DFT results

At the PBE level, the (001) surface of orthorhombic MnP [Pnma] (5.9 Å film) shows a near-Fermi-level density of states (DOS, window half-width ≈ 0.2 eV) of 0.824 states/eV per atom, a spin polarization near the Fermi level of -37.22 % and a largest local magnetic moment (spin contribution) of 2.288 Bohr magnetons.
According to PW91, a two-dimensional structure of ordered Mg0.5Cd0.5I2 has a calculated band gap E_g of 2.35 eV.
At the HSE06 level, the (110) surface of AlSb [F-43m] (6.6 Å film) shows an EA of 4.75 eV. Experimentally, it has an electron affinity of 3.65 eV (single crystal, (110) face, photoelectric threshold minus gap).
At the PBE level, Li2GeS3 [Cc] shows an atomic volume of 20.9 Å³/atom.
At the PBEsol level, ordered Ge0.8125Si0.1875 [P3m1] shows a calculated electronic gap between occupied and empty levels of 0.049 eV.
At the PET-OMAD-S (machine-learned potential) level, rocksalt HfN shows an atomic volume of 11.4 Å³/atom. As measured, it has a volume of 11.53 Å³/atom (diffraction).
According to PBE, W2MoS5Se [Cm] has an effective mass of electrons of 0.65 m_0.
At the PBEsol level, AgKO2 [P21/c] shows a lattice parameter along the a axis of 5.921 Å, a b lattice parameter of 3.723 Å, a c of 5.551 Å, a crystal density of 4.941 g/cc, a mean nearest-neighbour distance of 2.151 Å and a lattice parameter β (conventional cell) of 100.6 degrees.
According to rev-vdW-DF2, neutral interstitial H in ScGe2SbTe5 [P3m1] (36-atom cell, from the pure elements) has a ΔE_f of 1.17 eV.
At the PBE level, the (0001) surface of ilmenite TiNiO3 (4.6 Å film) shows a mean nearest-neighbour distance of 1.828 Å, a film thickness measured between the outermost atomic centers of 3.339 Å and a min. internuclear distance of 1.773 Å.
At the PBE+D3 level, the (11-20) surface of 2H-SiC (4.6 Å film, hydrogen-capped) (remark: doubtful: it includes the strain energy of another functional's geometry) shows a surface formation energy with respect to the bulk and H2 molecules of 0.107 J/m^2.
At the PBEsol level, Al6InCd2Sr3Sb3 [P31m] shows a formation enthalpy of -0.16 eV per atom.
At the PBEsol level, beta-Ge3N4 (remark: doubtful) shows a formation enthalpy of -0.19 eV per atom. When Ge3N4 (phase not stated) is measured, the formation enthalpy is -65.3 kJ/mol (298 K).
At the PBEsol level, ordered Sr0.5Ca0.5Te [P4/mmm] shows an atomic volume of 33.7 Å³/atom.
According to PET-MAD-S 1.6 (machine-learned potential), Pb3S2Se [P-3m1] has a Hill shear modulus of 25.57 GPa, a VRH Young's modulus of 66.13 GPa, an elastic constant C11 of 86.37 GPa, an elastic constant C12 of 30.92 GPa, an elastic constant C13 of 43.10 GPa and an elastic constant C33 of 72.70 GPa.
At the rSCAN level, a two-dimensional structure of InSe [R3m] (1 layer) shows an EA of 4.28 eV. When InSe (layered, R3m) is measured, the electron affinity is 4.45 eV (few layers).